1. In2STe2 (space group Imm2): r2SCAN shear modulus (Hill average) 12.28 GPa, Young's modulus (Hill average) 30.55 GPa, Poisson's ratio (Hill average) 0.244, longitudinal speed of sound in a polycrystal 2.681 km/s, transverse speed of sound in a polycrystal 1.560 km/s
2. Hf2Zr2TiSe10 (space group R3m): MACE-MPA-0 (machine-learned potential) shear modulus (Hill average) 41.49 GPa, Young's modulus (Hill average) 107.1 GPa, elastic constant C11 225.8 GPa, elastic constant C12 55.39 GPa, elastic constant C13 33.03 GPa, elastic constant C33 117.2 GPa
3. LaHAt2 (space group R3m, no. 160): rev-vdW-DF2 shear modulus (Hill average) 13.95 GPa, Young's modulus (Hill average) 34.78 GPa, elastic constant C11 65.56 GPa, elastic constant C12 15.66 GPa, elastic constant C13 7.57 GPa
4. CaBa2S3 (space group P-3m1, no. 164): PET-OMAD-S (machine-learned potential) shear modulus (Hill average) 27.70 GPa, Young's modulus (Hill average) 69.73 GPa, elastic constant C11 79.56 GPa, elastic constant C12 28.36 GPa, elastic constant C13 34.33 GPa, elastic constant C33 80.95 GPa
5. CdCa2Te3 (space group Immm, no. 71), on the lattice of Ca2MgTe3: PET-OMAD-S (machine-learned potential) shear modulus (Hill average) 23.98 GPa, Young's modulus (Hill average) 61.37 GPa, Poisson's ratio (Hill average) 0.280, longitudinal speed of sound in a polycrystal 3.796 km/s, transverse speed of sound in a polycrystal 2.099 km/s, elastic Debye temperature 225.9 K
6. AlCu5Co2 (space group R-3m, no. 166): MACE-MPA-0 (machine-learned potential) shear modulus (Hill average) 58.33 GPa, Young's modulus (Hill average) 153.7 GPa, elastic constant C11 246.8 GPa, elastic constant C12 112.3 GPa, elastic constant C13 77.40 GPa, elastic constant C33 237.7 GPa
7. CdBaH4F8 (space group F222, no. 22): SevenNet-0+D3(BJ) (machine-learned potential) shear modulus (Hill average) 10.05 GPa, Young's modulus (Hill average) 28.12 GPa, Poisson's ratio (Hill average) 0.399, longitudinal speed of sound in a polycrystal 3.971 km/s, transverse speed of sound in a polycrystal 1.625 km/s, elastic Debye temperature 235.1 K
8. InAl2PtSr3Ge2 (space group Amm2, no. 38): PET-OMAD-S (machine-learned potential) shear modulus (Hill average) 40.85 GPa, Young's modulus (Hill average) 99.43 GPa, Poisson's ratio (Hill average) 0.217, longitudinal speed of sound in a polycrystal 4.264 km/s, transverse speed of sound in a polycrystal 2.563 km/s, elastic Debye temperature 297.2 K
9. InGaAs2 (space group P-4m2), on the lattice of InGaSb2: r2SCAN shear modulus (Hill average) 24.64 GPa, Young's modulus (Hill average) 49.50 GPa, elastic constant C11 50.34 GPa, elastic constant C12 -3.85 GPa, elastic constant C13 2.48 GPa, elastic constant C33 47.03 GPa
10. CaRb2Br2I2 (space group I4/mmm, no. 139): r2SCAN shear modulus (Hill average) 7.30 GPa, Young's modulus (Hill average) 18.90 GPa, elastic constant C11 36.78 GPa, elastic constant C12 6.53 GPa, elastic constant C13 6.25 GPa
11. ordered AlP0.4As0.2Sb0.4 (space group P1, no. 1): PET-OMAD-S (machine-learned potential) shear modulus (Hill average) 34.16 GPa, Young's modulus (Hill average) 87.17 GPa, highest zone-centre vibration of the computed cell 416.4 cm⁻¹, energy relative to the Imm2 order -6.385 meV/atom, Poisson's ratio (Hill average) 0.276, Vickers hardness (empirical estimate) 5.158 GPa
12. Ni5Co (space group P-62m, no. 189): MEAM (force field) shear modulus (Hill average) 93.36 GPa, Young's modulus (Hill average) 241.2 GPa, elastic constant C11 334.3 GPa, elastic constant C12 145.5 GPa, elastic constant C13 103.2 GPa, elastic constant C33 365.8 GPa
13. PtCoGeSi (space group P4mm), on the lattice of PtTiGeSi: MACE-MPA-0 (machine-learned potential) shear modulus (Hill average) 24.86 GPa, Young's modulus (Hill average) 68.07 GPa, elastic constant C11 121.5 GPa, elastic constant C12 86.65 GPa, elastic constant C13 78.00 GPa, elastic constant C33 84.38 GPa
14. Zn2Fe (space group Pnma, no. 62): MACE-MPA-0 (machine-learned potential) shear modulus (Hill average) 39.50 GPa, Young's modulus (Hill average) 106.0 GPa, Poisson's ratio (Hill average) 0.341, longitudinal speed of sound in a polycrystal 4.593 km/s, transverse speed of sound in a polycrystal 2.254 km/s, elastic Debye temperature 318.2 K
15. vacancy-ordered double perovskite SnRb2Cl6: r2SCAN shear modulus (Hill average) 8.42 GPa, Young's modulus (Hill average) 21.32 GPa, elastic constant C11 23.13 GPa, elastic constant C12 11.12 GPa, elastic constant C44 10.57 GPa
16. YGaCO (space group R-3m): SevenNet-0 (machine-learned potential) shear modulus (Hill average) 69.89 GPa, Young's modulus (Hill average) 182.2 GPa, elastic constant C11 279.1 GPa, elastic constant C12 110.4 GPa, elastic constant C13 110.0 GPa, elastic constant C33 193.4 GPa
17. Sc5SeP4 (space group R-3m, no. 166): MACE-MPA-0 (machine-learned potential) shear modulus (Hill average) 68.00 GPa, Young's modulus (Hill average) 162.4 GPa, elastic constant C11 177.0 GPa, elastic constant C12 38.87 GPa, elastic constant C13 51.17 GPa, elastic constant C33 159.2 GPa
18. Bi2U (space group P4/nmm, no. 129): MACE-MPA-0 (machine-learned potential) (remark: not the ground state) shear modulus (Hill average) 29.34 GPa, Young's modulus (Hill average) 76.28 GPa, elastic constant C11 102.1 GPa, elastic constant C12 70.35 GPa, elastic constant C13 29.14 GPa, elastic constant C33 113.2 GPa
19. Al6Ni5 (space group Immm, no. 71): PET-OMat-S (machine-learned potential) shear modulus (Hill average) 70.98 GPa, Young's modulus (Hill average) 182.4 GPa, Poisson's ratio (Hill average) 0.285, longitudinal speed of sound in a polycrystal 6.627 km/s, transverse speed of sound in a polycrystal 3.635 km/s, elastic Debye temperature 515.8 K
20. ordered Cd0.125Hg0.125Zn0.75Te (space group Cm, no. 8): Stillinger-Weber (force field) shear modulus (Hill average) 19.51 GPa, Young's modulus (Hill average) 51.77 GPa, Poisson's ratio (Hill average) 0.327, longitudinal speed of sound in a polycrystal 3.543 km/s, transverse speed of sound in a polycrystal 1.797 km/s, elastic Debye temperature 193.8 K
21. ordered Hf0.5Zr0.5In3 (space group P4/mmm, no. 123): PET-MAD-S 1.6 (machine-learned potential) shear modulus (Hill average) 38.66 GPa, Young's modulus (Hill average) 99.24 GPa, highest zone-centre vibration of the computed cell 181.0 cm⁻¹, energy relative to the P4/nmm order -0.149 meV/atom, Poisson's ratio (Hill average) 0.283, longitudinal speed of sound in a polycrystal 3.766 km/s
22. Li3PO4 (space group I-42m, no. 121): PET-OMat-S (machine-learned potential) shear modulus (Hill average) 43.08 GPa, Young's modulus (Hill average) 108.1 GPa, elastic constant C11 121.1 GPa, elastic constant C12 35.31 GPa, elastic constant C13 61.79 GPa, elastic constant C33 100.5 GPa
23. FeRhCaP2 (space group I-4m2, no. 119): MACE-MPA-0 (machine-learned potential) shear modulus (Hill average) 56.89 GPa, Young's modulus (Hill average) 134.8 GPa, elastic constant C11 210.1 GPa, elastic constant C12 49.97 GPa, elastic constant C13 38.62 GPa, elastic constant C33 67.24 GPa
24. CO2-III (space group Cmce): MACE-MPA-0+D3(BJ) (machine-learned potential) shear modulus (Hill average) 3.63 GPa, Young's modulus (Hill average) 9.75 GPa, energy relative to the Pnma structure -8.80 meV/atom, Poisson's ratio (Hill average) 0.345; vs measured: CO2 (Pa-3): Poisson's ratio 0.26 (80 K); CO2 (solid, Pa-3): Young's modulus 13.12 GPa (80 K)
25. HfSrTeO6 (space group P312, no. 149), on the lattice of SrPtTeO6: N12 shear modulus (Hill average) 45.35 GPa, Young's modulus (Hill average) 120.0 GPa, elastic constant C11 236.5 GPa, elastic constant C12 132.1 GPa, elastic constant C13 66.39 GPa
26. Pb3Pd2 (space group P63/mmc, no. 194): PET-OMAD-S (machine-learned potential) shear modulus (Hill average) 16.91 GPa, Young's modulus (Hill average) 47.13 GPa, elastic constant C11 88.21 GPa, elastic constant C12 64.05 GPa, elastic constant C13 65.93 GPa, elastic constant C33 98.59 GPa
27. ordered AlP0.25As0.25Sb0.5 (space group Amm2, no. 38), at 1 GPa: PBEsol shear modulus (Hill average) 34.46 GPa, Young's modulus (Hill average) 88.56 GPa, Poisson's ratio (Hill average) 0.285, longitudinal speed of sound in a polycrystal 5.483 km/s, transverse speed of sound in a polycrystal 3.006 km/s
28. hexagonal InNi3: MACE-MPA-0 (machine-learned potential) shear modulus (Hill average) 56.56 GPa, Young's modulus (Hill average) 150.8 GPa, elastic constant C11 215.9 GPa, elastic constant C12 122.0 GPa, elastic constant C13 103.3 GPa, elastic constant C33 271.4 GPa
29. ordered Ge0.6Sn0.4Se0.4Te0.6 (space group C2/m, no. 12): r2SCAN shear modulus (Hill average) 32.44 GPa, Young's modulus (Hill average) 77.53 GPa, Poisson's ratio (Hill average) 0.195, longitudinal speed of sound in a polycrystal 3.753 km/s, transverse speed of sound in a polycrystal 2.310 km/s, elastic Debye temperature 252.3 K
30. Pt4Mo (space group I4/mmm, no. 139): PET-MAD-S 1.6 (machine-learned potential) shear modulus (Hill average) 84.92 GPa, Young's modulus (Hill average) 226.6 GPa, elastic constant C11 390.4 GPa, elastic constant C12 119.7 GPa, elastic constant C13 167.7 GPa, elastic constant C33 363.3 GPa
31. Sr2SH2 (space group P-3m1, no. 164): PET-MAD-S 1.6 (machine-learned potential) shear modulus (Hill average) 35.12 GPa, Young's modulus (Hill average) 83.68 GPa, elastic constant C11 89.35 GPa, elastic constant C12 21.14 GPa, elastic constant C13 23.89 GPa, elastic constant C33 89.98 GPa
32. Zn2TiSe4 (space group I-42m): SevenNet-0 (machine-learned potential) shear modulus (Hill average) 12.99 GPa, Young's modulus (Hill average) 33.18 GPa, elastic constant C11 33.78 GPa, elastic constant C12 18.76 GPa, elastic constant C13 19.68 GPa, elastic constant C33 40.30 GPa